Computed values

r2SCAN gives KCdBiCl6 [P312] (remark: without LO-TO splitting) a highest phonon wavenumber at q = 0 (without LO–TO splitting) of 249 1/cm. PET-OMat-S (machine-learned potential) gives Mg2CdZn2Se5 [R3m] (+0.5% (0001) biaxial strain) an energy relative to the unstrained structure of 0.362 meV atom⁻¹ and a mean in-plane stress (negative in compression) of 0.445 GPa. PBEsol predicts that InAl3P4 [Pmm2] has a mean atomic volume of 21.6 Å³/atom. PET-OMat-S (machine-learned potential) gives K2Ca2PAs [P4mm] a mean atomic volume of 32.8 Å³/atom. r2SCAN gives CsK2F3 [P-3m1] a mean atomic volume of 21.4 Å³/atom. r²SCAN+D3(BJ) predicts that BiAsTe2S [P2/m] (with the lattice vectors of BiSbTe2S) has a lowest ω_opt(Γ) (< 0 if imaginary) of -78.37 1/cm. MACE-MPA-0 (machine-learned potential) gives TiNiSi [P-62m] a heat of formation of -0.80 eV/atom. MEAM (force field) gives L12 MnNi3 [Pm-3m] (+2% uniaxial strain along [001], other dimensions held) a lowest ω_opt(Γ) (< 0 if imaginary) of 201.6 1/cm. HSE06 predicts that Cd3Hg2Se3Te2 [Cm] has a mean atomic volume of 31.5 Å³/atom. PBEsol predicts that VIrGe [F-43m] (remark: doubtful) has a low-frequency dielectric constant of 44.7. r2SCAN gives SrCaS2 [R-3m] (+2% (10-10) biaxial strain) an out-of-plane strain normal to (10-10) of -1.284 %. PET-OMat-S (machine-learned potential) gives MgZr3Pt2PdAl2 [Amm2] a mean atomic volume of 18.3 Å³/atom. PBEsol gives Ba3TiSe5 [I4/mcm] an electron effective mass m* of 1.84 m_e. HSE06 gives Sr2SnAgN [P4/mmm] a mean atomic volume of 24.8 Å³/atom. HSE06 gives AgAlSe2 [P-4m2] a calculated energy gap of 1.84 eV. In experiments on AgAlSe2 (I-42d), the band gap is 2.7 eV (powder, diffuse reflectance). PET-MAD-S 1.6 (machine-learned potential) gives In2NAs [P3m1] (-1.5% (10-10) biaxial strain) an energy relative to the unstrained structure of 4.544 meV atom⁻¹ and a mean in-plane stress (negative in compression) of -2.253 GPa. PBEsol predicts that Rb2Sb2STe3 [P1] has an electron effective mass m* of 0.52 m_e. HSE06 predicts that LaAuSb2 [P4/nmm] has a lowest ω_opt(Γ) (< 0 if imaginary) of 24.54 1/cm. revTPSS gives Ag2InAlSe4 [I-4] (remark: doubtful: it includes the strain energy of another functional's geometry) a heat of formation of -0.44 eV/atom. r²SCAN0 gives Ga6N5P [P31m] (with the lattice vectors of Al6N5P) a calculated direct band gap of 4.004 eV. PBEsol predicts that Cd2OS [I-42d] has a calculated energy gap of 0.18 eV. HISS gives CaTiCu2Ge [I-4m2] a lowest ω_opt(Γ) (< 0 if imaginary) of 112.2 1/cm. EAM (force field) predicts that TaW2Ti [C2/m] has a lowest ω_opt(Γ) (< 0 if imaginary) of 84.44 1/cm. HSE06 gives Sr4GeSe5 [I4] a mean atomic volume of 29.7 Å³/atom.